## hexagonal MoSeTe [P6₃mc], nanosheet, 2-layer stack
HSEsol results
theoretical Eg (direct): 1.305 eV

## monoclinic AsGaInP(010) surface [Cm], 4.1 Å thin film
DFT-PBE results
theoretical Eg (direct): 2.043 eV

## BiSbSe2Te [R3m], sheet, 3 layers
DFT-HSE06 results
theoretical Eg (direct): 0.833 eV
experimental value: bulk BiSbSe2Te (tetradymite solid solution, R-3m): band gap = 0.3 eV (77 K, scanning tunneling spectroscopy)

## ZrTiO4 [I-4m2], (100) surface, 3.9 Å film
DFT-HSE06 results
theoretical Eg (direct): 5.553 eV
experimental value: bulk ZrTiO4 (alloy, Pbcn): band gap = 3.65 eV (diffuse reflectance at room temperature)

## CsCdBr3 [P63/mmc], (10-10) surface, 13.2 Å film
DFT-PBEsol results
theoretical Eg (direct): 3.039 eV
experimental value: bulk CsCdBr3 (P63/mmc): optical gap = 4.1 eV (experimental value quoted from earlier work)

## Ge5Si [Imm2], (010) surface, 6.0 Å film, hydrogen-capped
GLLB-SC results
theoretical Eg (direct): 2.139 eV

## orthorhombic Al₄As₂GaP₃(100) surface [Imm2], 7.9 Å thin film
HSE06@PBE results
theoretical Eg (direct): 2.064 eV

## cubic cesium potassium sulfide CsKS(110) surface [F4̄3m], 13.7 Å thin film
HSE06@PBE results
theoretical Eg (direct): 2.736 eV